Computed values

With DFT-r2SCAN, we obtain for Na$_3$SrBiO$_5$ [P$\bar{1}$] a formation energy per atom of -1.8 eV atom⁻¹.
Calculations on TlFePdF$_6$ [Pmmm] with r2SCAN+U yield a theoretical band gap of 1.5 eV.
As measured, Cs2LiYCl6 (Fm-3m) has a band gap of 7.5 eV (estimate from optical spectroscopy). With DFT-HSE06, we obtain for CLYC (Cs$_2$LiYCl$_6$) a theoretical band gap of 6.4 eV.
Calculations on K2PtTe2 [Immm] with DFT-HSE06 yield a theoretical band gap of 1.4 eV.
Experimentally, LaZn2 (Imma) has a volume of 23.00 Å³/atom (diffraction). With DFT-PBE, we obtain for LaZn$_2$ [P6/mmm] an atomic volume of 23 Å3/atom.
With DFT-PBE, we obtain for PbFCl-type SrBrF a net magnetic moment μ of 0.0 μ_B/atom.
Calculations on LaTh$_2$FeSb$_6$ [C222] with DFT-r2SCAN yield an atomic volume of 28 Å3/atom.
Calculations on Lu$_2$Hf$_5$O$_{13}$ [P1] with DFT-PBE yield a crystallographic density D$_x$ of 10.08 g/cm3 and a cohesion energy of 7.52 eV atom⁻¹.
With DFT-r2SCAN, we obtain for KSnCl$_3$ [Pnma] an atomic volume of 29 Å3/atom.
Calculations on perovskite RbMnF3 [Pm-3m] with r2SCANh yield a theoretical band gap of 5.0 eV.
Calculations on Ra3BaCo4O12 [Pmm2] with DFT-r2SCAN yield a theoretical band gap of 0.0 eV.
With DFT-r2SCAN, we obtain for BaMn2Ni2As3 [P-4m2] a crystallographic density D$_x$ of 6.38 g/cm3, a cohesion energy of 3.91 eV atom⁻¹ and a DOS at the Fermi level of 0.362 per eV per atom.
Calculations on Rb$_2$MnCrO$_4$ [Pc] with DFT-r2SCAN yield a crystallographic density D$_x$ of 4.09 g/cm3, a formation energy with respect to competing phases of 44 meV atom⁻¹ and a cohesion energy of 4.43 eV atom⁻¹.
Calculations on CuMnWTe$_4$ [P$\bar{4}$2c] with DFT-r2SCAN yield a crystallographic density D$_x$ of 6.30 g/cm3, a formation energy with respect to competing phases of 117 meV atom⁻¹ and a cohesion energy of 3.58 eV atom⁻¹.
Calculations on Pd$_2$I$_5$Br [C2] with DFT-HSE06 yield a theoretical band gap of 0.5 eV.
Calculations on Ag$_2$SbAsS$_4$ [P1] with r2SCAN+rVV10 yield an atomic volume of 22 Å3/atom.
With r2SCAN+rVV10, we obtain for K$_2$SnO$_2$F$_2$ [I4/mmm] an atomic volume of 15 Å3/atom.
Calculations on CaUF6 [P-6] with DFT-r2SCAN yield a net magnetic moment μ of 0.0 μ_B/atom.
With DFT-r2SCAN, we obtain for CaLaNiO$_4$ [I4mm] a crystallographic density D$_x$ of 5.82 g/cm3, a formation energy with respect to competing phases of 36 meV atom⁻¹, a cohesion energy of 5.81 eV atom⁻¹ and a DOS at the Fermi level of 0.12 per eV per atom.
Calculations on Li$_5$TiP$_3$ [Imm2] with DFT-r2SCAN yield a theoretical band gap of 1.5 eV.
Calculations on LaNi4PdAs3 [Cmcm] with DFT-r2SCAN yield an atomic volume of 16 Å3/atom.
With r2SCAN+U, we obtain for Rb$_2$CrI$_4$Br [I4mm] a theoretical minimum direct band gap of 0.88 eV.
With r2SCAN+rVV10, we obtain for Cr$_3$O$_2$F$_4$ [P4$_1$2$_1$2] a net magnetic moment μ of 1.1 μ_B/atom.
Calculations on Pd$_2$(OH)F$_3$ [P2$_1$] with DFT-r2SCAN yield a formation energy per atom of -1.2 eV atom⁻¹.
With DFT-PBE, we obtain for Cu3VSe4 [P-43m] a net magnetic moment μ of 0.0 μ_B/atom.
Calculations on YFe2AsN [Cmcm] (double counting: fixed, kelvin: 600) with PBEsol+DMFT at 600 K with a fixed double counting yield a magnetic-ion character at the poorer band edge in DMFT, set to 0 if gapless or if a wide band determines the gap of 0.0 %.
With r2SCAN+rVV10, we obtain for KCr4O8 [I4/m] a shear modulus of 56 GPa and an E of 150 GPa.
Calculations on Cs3AuPb4 [Pmmn] with DFT-HSE06 yield a theoretical band gap of 0.9 eV.
With derived from G0W0 with the Bethe-Salpeter equation (from r2SCAN), we obtain for cubic perovskite KMgBr$_3$ a theoretical absolute deviation of the optical gap from 5.2 eV of 0.17 eV.
In experiments on ZnAl2Se4 (Fd-3m), the density is 4.84 g/cm³ (spinel, metastable high-pressure phase, X-ray density). With DFT-PBE, we obtain for spinel ZnAl$_2$Se$_4$ a crystallographic density D$_x$ of 4.73 g/cm3, a formation energy with respect to competing phases of 31 meV atom⁻¹ and a cohesion energy of 3.44 eV atom⁻¹.
Calculations on Gd2CH2 [P-3m1] with DFT-r2SCAN yield a maximum local magnetic moment of 6.89 μB, a saturation magnetization of 2.24 T, an absolute DOS spin polarization at E$_F$ of 99 % and a min(E$_{non}$-FM) − E$_{FM}$ of 4.3 meV per magnetic atom.
With DFT-r2SCAN, we obtain for TlTbTe$_4$ [P4/nbm] (remark: 4f moments left out) a net magnetic moment μ of 0.0 μ_B/atom.